Calculated properties

HSE run on cadmium dichloride [Pnnm] finished: calculated direct band gap = 4.301 eV; vs lab value: CdCl2 (R-3m): band gap = 6.4 eV (single crystal, near-normal-incidence reflectance)
HSE06@PBE run on GeSiO4 [P-3m1], at 4 GPa finished: calculated direct band gap = 5.940 eV
PBE+D3(BJ) run on nitratine (nitrate of soda) finished: calculated direct band gap = 3.345 eV
GGA-PBEsol run on BaSrZr₂O₆ [P4/mmm], at 6 GPa finished: calculated direct band gap = 3.361 eV
PBE0@PBE run on beta-disodium disulfide finished: calculated direct band gap = 3.077 eV
GGA-PBEsol run on CsPbBr2Cl [P4/mmm], -1.6% biaxial strain in the (100) plane finished: calculated direct band gap = 1.258 eV; vs lab value: unstrained CsPbBr2Cl (alloy, Pnma): band gap = 2.59 eV
HSE run on InVN₂Cl₂ [Cm], (100)-plane biaxial strain: -3% finished: calculated direct band gap = 2.785 eV
PBE+U run on orthorhombic lanthanum dititanate [Cmc2₁] finished: calculated direct band gap = 3.343 eV; vs lab value: La2Ti2O7 (monoclinic perovskite, P21): band gap = 3.8 eV
PBE0@PBE run on cubic BaSnO3 [Pm-3m] finished: calculated direct band gap = 3.760 eV; vs lab value: smallest direct gap = 3.1 eV (cubic perovskite, single crystal, optical transmission)
HSE06@PBE run on monoclinic hafnium(IV) oxide [P2₁/c], (001)-plane biaxial strain: -3% finished: calculated direct band gap = 6.134 eV; vs lab value: unstrained HfO2 (monoclinic, P21/c): smallest direct gap = 5.61 eV (powder, 300 K, diffuse reflectance)
HSE run on carbon [Fd3̄m] finished: calculated direct band gap = 7.009 eV; vs lab value: smallest direct gap = 7.3 eV (ultraviolet reflectance with Kramers-Kronig analysis)
GW (G₀W₀@PBE) run on Al₅InN₆ [P4/mmm] finished: calculated direct band gap = 4.827 eV
PBE+D2 run on CdZnSe₂ [P4̄m2] finished: calculated direct band gap = 0.684 eV; vs lab value: CdZnSe2 (alloy, F-43m): band gap = 2.1 eV (experimental value quoted from Adachi's 2009 compilation)
HSE06@PBE run on otavite (cadmium(II) carbonate) finished: calculated direct band gap = 5.494 eV
HSE06@PBE run on anti-K2NiF4-type Ca₄Sb₂O, (001) in-plane biaxial strain of +1.6%, no out-of-plane cell relaxation finished: calculated direct band gap = 2.064 eV
GGA-PBE run on β-YPS [C2/m], under uniaxial strain of +1% in the [001] direction, other dimensions fixed finished: calculated direct band gap = 4.877 eV